Simulation summary

Within DFT-LDA, trigonal hafnium disulfide (P-3m1) (in the unit cell of HfSe2) is found to have a Voigt–Reuss–Hill shear modulus of 17.40 GPa, a VRH-averaged elastic modulus E of 37.99 GPa, a C11 of 117.1 GPa, a C12 of 12.52 GPa and a C13 of -3.94 GPa.

Within PET-MAD-S 1.6 (machine-learned potential), tetragonal CdPbBi2 (P-4m2) (remark: doubtful: it relaxed to a cell whose proportions differ from the given one's by over 8%) is found to have a Voigt–Reuss–Hill shear modulus of 7.58 GPa, a VRH-averaged elastic modulus E of 21.18 GPa, a C11 of 40.30 GPa, a C12 of 34.92 GPa, a C13 of 31.11 GPa and a C33 of 35.86 GPa.

Experimentally, InP (F-43m) has a shear modulus of 34 GPa, a Young's modulus of 92 GPa (zincblende, single crystal, 300 K, any direction within (111) plane, derived from measured elastic constants, ultrasound velocity), a C11 of 102.2 GPa (single crystal, 298 K), a C12 of 56.1 GPa (298 K) and a C44 of 46 GPa (cubic ZnS structure). zinc-blende InP (F-43m) was studied in r2SCAN+rVV10, where its Voigt–Reuss–Hill shear modulus equals 34.25 GPa, its VRH-averaged elastic modulus E equals 88.26 GPa, its C11 equals 98.58 GPa, its C12 equals 54.93 GPa and its C44 equals 46.34 GPa.

Within GFN1-xTB (tight binding), rhombohedral In3Al4P4As3 (R3m) is found to have a Voigt–Reuss–Hill shear modulus of 21.80 GPa, a VRH-averaged elastic modulus E of 58.73 GPa, a C11 of 100.5 GPa, a C12 of 49.36 GPa, a C13 of 42.88 GPa and a C33 of 103.9 GPa.

tetragonal Pb4SnSe5 (I4/mmm) was studied in PET-MAD-S 1.6 (machine-learned potential), where its Voigt–Reuss–Hill shear modulus equals 22.76 GPa, its VRH-averaged elastic modulus E equals 58.93 GPa, its C11 equals 77.20 GPa, its C12 equals 50.99 GPa, its C13 equals 15.21 GPa and its C33 equals 112.6 GPa.

cubic Mo3Pt (Pm-3m) was studied in MACE-MPA-0 (machine-learned potential), where its Voigt–Reuss–Hill shear modulus equals 80.33 GPa, its VRH-averaged elastic modulus E equals 219.7 GPa, its C11 equals 351.4 GPa, its C12 equals 238.2 GPa, its C44 equals 101.6 GPa and its Poisson's ratio (Voigt–Reuss–Hill average) equals 0.367.

Within PET-MAD-S 1.6+D3(BJ) (machine-learned potential), hexagonal InGaS2 (P63mc) is found to have a Voigt–Reuss–Hill shear modulus of 19.67 GPa, a VRH-averaged elastic modulus E of 49.64 GPa, a C11 of 93.57 GPa, a C12 of 30.98 GPa, a C13 of 12.92 GPa and a C33 of 42.53 GPa.

trigonal Al2NP (P3m1) was studied in MACE-MPA-0 (machine-learned potential), where its Voigt–Reuss–Hill shear modulus equals 54.37 GPa, its VRH-averaged elastic modulus E equals 141.4 GPa, its C11 equals 175.1 GPa, its C12 equals 84.07 GPa, its C13 equals 74.48 GPa and its C33 equals 255.9 GPa.

In experiments on HgSe (F-43m), the shear modulus is 14.8 GPa (isotropic average of measured elastic constants), the C44 is 22 GPa (single crystal, 298 K) and the Debye temperature is 151 K (from elastic constants, 10 MHz pulse-echo elastic constants). Within PBEsol+D3(BJ), tiemannite (mercury selenide) is found to have a Voigt–Reuss–Hill shear modulus of 15.83 GPa, a VRH-averaged elastic modulus E of 44.29 GPa, a C44 of 24.22 GPa, an aggregate shear-wave velocity VS of 1.374 km/s and a θD from elastic constants of 153.1 K.

Within EAM (force field), PtCu4 (R-3m) is found to have a Voigt–Reuss–Hill shear modulus of 40.80 GPa, a VRH-averaged elastic modulus E of 111.4 GPa, a C11 of 210.8 GPa, a C12 of 112.9 GPa, a C13 of 89.58 GPa and a C33 of 233.0 GPa.

Within DFT-LDA, trigonal Cd2HgSe3 (P3m1) (remark: doubtful) is found to have a Voigt–Reuss–Hill shear modulus of 12.35 GPa, a VRH-averaged elastic modulus E of 34.86 GPa, a C11 of 90.07 GPa, a C12 of 59.14 GPa, a C13 of 50.96 GPa and a C33 of 85.69 GPa.

Within PET-MAD-S 1.6 (machine-learned potential), orthorhombic Li3BiO4 (Pmn21) is found to have a Voigt–Reuss–Hill shear modulus of 31.15 GPa, a VRH-averaged elastic modulus E of 80.80 GPa, a Poisson's ratio (Voigt–Reuss–Hill average) of 0.297, a longitudinal acoustic velocity (polycrystalline average) of 4.588 km/s, an aggregate shear-wave velocity VS of 2.466 km/s and a θD from elastic constants of 359.0 K.

rhombohedral AuAlTe2 (R-3m) was studied in PET-OMAD-S (machine-learned potential), where its Voigt–Reuss–Hill shear modulus equals 24.50 GPa, its VRH-averaged elastic modulus E equals 66.74 GPa, its C11 equals 115.8 GPa, its C12 equals 55.85 GPa, its C13 equals 70.03 GPa and its C33 equals 100.9 GPa.

Within MACE-MPA-0 (machine-learned potential), Ba2NbSnO6 (P4/mmm) is found to have a Voigt–Reuss–Hill shear modulus of 74.51 GPa, a VRH-averaged elastic modulus E of 181.9 GPa, a C11 of 221.6 GPa, a C12 of 58.55 GPa, a C13 of 52.48 GPa and a C33 of 207.2 GPa.

Within PET-OMat-S+D3(BJ) (machine-learned potential), hexagonal TiSiC2 (P63mc) is found to have a Voigt–Reuss–Hill shear modulus of 77.12 GPa, a VRH-averaged elastic modulus E of 203.2 GPa, a C11 of 334.9 GPa, a C12 of 110.2 GPa, a C13 of 129.7 GPa and a C33 of 262.6 GPa.

Within Stillinger-Weber (force field), trigonal Zn3HgSTe3 (P3m1) is found to have a Voigt–Reuss–Hill shear modulus of 22.00 GPa, a VRH-averaged elastic modulus E of 59.18 GPa, a C11 of 94.97 GPa, a C12 of 52.03 GPa, a C13 of 45.00 GPa and a C33 of 97.52 GPa.

Within SevenNet-l3i5 (machine-learned potential), Co5Pd3 (Pm) is found to have a Voigt–Reuss–Hill shear modulus of 53.22 GPa, a VRH-averaged elastic modulus E of 146.4 GPa, a Poisson's ratio (Voigt–Reuss–Hill average) of 0.375, a longitudinal acoustic velocity (polycrystalline average) of 5.185 km/s, an aggregate shear-wave velocity VS of 2.316 km/s and a θD from elastic constants of 332.2 K.

Within DFT (PBEsol), tetragonal Sc2InN3 (P4/mmm) is found to have a Voigt–Reuss–Hill shear modulus of 132.7 GPa, a VRH-averaged elastic modulus E of 325.9 GPa, a C11 of 401.0 GPa, a C12 of 86.21 GPa and a C13 of 122.0 GPa.

Mg3CdZn2Te6 (P3m1) was studied in PET-OMat-S (machine-learned potential), where its Voigt–Reuss–Hill shear modulus equals 14.41 GPa, its VRH-averaged elastic modulus E equals 38.22 GPa, its C11 equals 56.33 GPa, its C12 equals 28.83 GPa, its C13 equals 23.22 GPa and its C33 equals 66.54 GPa.

Within SevenNet-l3i5 (machine-learned potential), monoclinic YInAl2N4 (P2/m) is found to have a Voigt–Reuss–Hill shear modulus of 87.37 GPa, a VRH-averaged elastic modulus E of 227.7 GPa, a Poisson's ratio (Voigt–Reuss–Hill average) of 0.303, a longitudinal acoustic velocity (polycrystalline average) of 7.264 km/s, an aggregate shear-wave velocity VS of 3.860 km/s and a θD from elastic constants of 575.6 K.

Within PET-OMAD-S (machine-learned potential), trigonal GaY2N3 (P3m1) is found to have a Voigt–Reuss–Hill shear modulus of 33.77 GPa, a VRH-averaged elastic modulus E of 92.88 GPa, a C11 of 178.8 GPa, a C12 of 97.83 GPa, a C13 of 86.45 GPa and a C33 of 220.1 GPa.

In the lab, Ge (Fd-3m) shows a shear modulus of 55 GPa (polycrystal, 298 K) and a Young's modulus of 131.6 GPa (isotropic aggregate from single-crystal elastic constants). Within GFN1-xTB (tight binding), hexagonal-diamond germanium (P63/mmc) is found to have a Voigt–Reuss–Hill shear modulus of 28.65 GPa, a VRH-averaged elastic modulus E of 75.60 GPa, a C11 of 109.9 GPa, a C12 of 60.94 GPa, a C13 of 39.70 GPa and a C33 of 127.8 GPa.

When CsMnSb (P4/nmm) is measured, the ordered moment is 4.31 μB (for Mn, at 10 K, by neutron diffraction). Within r2SCAN meta-GGA, tetragonal CsMnSb (P4/nmm) is found to have a Voigt–Reuss–Hill shear modulus of 13.31 GPa, a VRH-averaged elastic modulus E of 32.56 GPa, a largest local magnetic moment (spin contribution) of 4.252 μB, a Poisson's ratio (Voigt–Reuss–Hill average) of 0.223 and a longitudinal acoustic velocity (polycrystalline average) of 2.743 km/s.

Within PET-OMat-S (machine-learned potential), Pt7Li (Fm-3m) (on the lattice of Pt7Cu) is found to have a Voigt–Reuss–Hill shear modulus of 68.42 GPa, a VRH-averaged elastic modulus E of 184.6 GPa, a C11 of 267.7 GPa, a C12 of 172.1 GPa, a C44 of 87.04 GPa and a Poisson's ratio (Voigt–Reuss–Hill average) of 0.349.

Within MACE-MPA-0 (machine-learned potential), rhombohedral AgCu2Al (R3m) is found to have a Voigt–Reuss–Hill shear modulus of 36.09 GPa, a VRH-averaged elastic modulus E of 96.74 GPa, a C11 of 153.5 GPa, a C12 of 79.54 GPa, a C13 of 65.98 GPa and a C33 of 178.7 GPa.

In the lab, Si (Fd-3m) shows a shear modulus of 68.9 GPa, a Young's modulus of 179 GPa, a Vickers hardness of 12 GPa and a longitudinal speed of sound of 8.97 km/s. In the lab, Si (phase not stated) shows a Poisson's ratio of 0.22 (isotropic average). Within Stillinger-Weber (force field), hexagonal diamond silicon (P63/mmc) is found to have a Voigt–Reuss–Hill shear modulus of 47.96 GPa, a VRH-averaged elastic modulus E of 124.3 GPa, an E − E(Cmcm) of -189.8 meV per atom, a Poisson's ratio (Voigt–Reuss–Hill average) of 0.296, an empirical-model Hv of 7.242 GPa and a longitudinal acoustic velocity (polycrystalline average) of 8.427 km/s.

tetragonal BaSr2Nb3O9 (P4/mmm) was studied in SevenNet-0 (machine-learned potential), where its Voigt–Reuss–Hill shear modulus equals 69.50 GPa, its VRH-averaged elastic modulus E equals 183.5 GPa, its C11 equals 309.1 GPa, its C12 equals 101.7 GPa, its C13 equals 100.8 GPa and its C33 equals 307.4 GPa.

Within PET-MAD-S 1.6 (machine-learned potential), monoclinic TiNbSi4 (P21/m) is found to have a Voigt–Reuss–Hill shear modulus of 93.43 GPa, a VRH-averaged elastic modulus E of 229.7 GPa, a Poisson's ratio (Voigt–Reuss–Hill average) of 0.230, a longitudinal acoustic velocity (polycrystalline average) of 7.402 km/s, an aggregate shear-wave velocity VS of 4.385 km/s and a θD from elastic constants of 594.1 K.

Within DFT-LDA, Mo3InS3 (P63/m) is found to have a Voigt–Reuss–Hill shear modulus of 27.58 GPa, a VRH-averaged elastic modulus E of 69.45 GPa, a C11 of 41.33 GPa, a C12 of 18.50 GPa, a C13 of 34.43 GPa and a C33 of 339.2 GPa.

tetragonal NaLaW2Se8 (I-4) was studied in PET-OMat-S (machine-learned potential), where its Voigt–Reuss–Hill shear modulus equals 8.94 GPa, its VRH-averaged elastic modulus E equals 24.39 GPa, its C11 equals 47.24 GPa, its C12 equals 23.00 GPa, its C13 equals 23.23 GPa and its C33 equals 38.12 GPa.

K5ClBr4 (I4/mmm) was studied in SevenNet-l3i5 (machine-learned potential), where its Voigt–Reuss–Hill shear modulus equals 7.19 GPa, its VRH-averaged elastic modulus E equals 18.36 GPa, its C11 equals 22.86 GPa, its C12 equals 12.10 GPa, its C13 equals 6.07 GPa and its C33 equals 29.03 GPa.

cubic barium disilicide (P4132) was studied in DFT (PBEsol), where its Voigt–Reuss–Hill shear modulus equals 35.18 GPa, its VRH-averaged elastic modulus E equals 87.77 GPa, its C11 equals 89.37 GPa, its C12 equals 42.15 GPa, its C44 equals 45.97 GPa and its Poisson's ratio (Voigt–Reuss–Hill average) equals 0.247.